DFT results

A sheet of WMoS4 was studied in DFT-PBEsol (remark: without LO-TO splitting), where its highest zone-center phonon equals 460 cm⁻¹.

monoclinic Ni3Sn4 [C2/m, No. 12] was studied in DFT-PBEsol, where its volume equals 17.5 Å³ per atom. In the lab, it shows a volume of 17.86 Å³/atom (diffraction).

rhombohedral Ge3Si [R3m, No. 160] (under +2.4% shear between [0001] and [11-20]) was studied in DFT-PBE, where its lowest optical phonon at the zone centre (negative if imaginary) equals 68.42 cm⁻¹.

ZrTiO4 [I41/amd] was studied in DFT-PBEsol (remark: without LO-TO splitting), where its highest zone-center phonon equals 899 cm⁻¹. Experimentally, ZrTiO4 (alloy, Pbcn) has a highest zone-centre phonon of 799 cm⁻¹ (Raman spectroscopy).